Calculated properties

1. Na2GaBC2 [P-6m2]: GGA-PBEsol volume per atom 12 Å^3/atom
2. L10 NiFe [P4/mmm], -1.5% biaxial strain in the (001) plane: PET-OMat-S (machine-learned potential) volume per atom 11 Å^3/atom [experiment: unstrained NiFe (P4/mmm): volume = 11.49 Å³/atom (diffraction)]
3. GeSi₃O₈ [Immm]: GGA-PBEsol volume per atom 8 Å^3/atom
4. HfZr₃Se₈ [P3̄m1], (0001) in-plane biaxial strain of +0.8%: PET-OMat-S+D3(BJ) (machine-learned potential) volume per atom 25 Å^3/atom
5. Re₂S₃Te [Imm2]: PBE+D3(BJ) volume per atom 19 Å^3/atom
6. LiNa₇O₄ [C2/m]: GGA-PBEsol volume per atom 15 Å^3/atom
7. Ni₄SiGe₃ [Pm], (001) in-plane biaxial strain of +2%: PET-OMAD-S (machine-learned potential) volume per atom 13 Å^3/atom
8. FeNi₂O₃ [P3̄m1]: GGA-PBE volume per atom 10 Å^3/atom
9. B-phase VO₂, (001) in-plane biaxial strain of +0.8%: GGA-PBE volume per atom 12 Å^3/atom [experiment: unstrained VO2 (C2/m): volume = 11.42 Å³/atom (diffraction)]
10. Nb₂WCN₂ [P3m1], +1.6% [0001] uniaxial strain: GGA-PBE volume per atom 11 Å^3/atom
11. In₃ScO₆ [R3]: GGA-PBE volume per atom 13 Å^3/atom
12. GaAl2P3 [P3m1]: r²SCAN volume per atom 21 Å^3/atom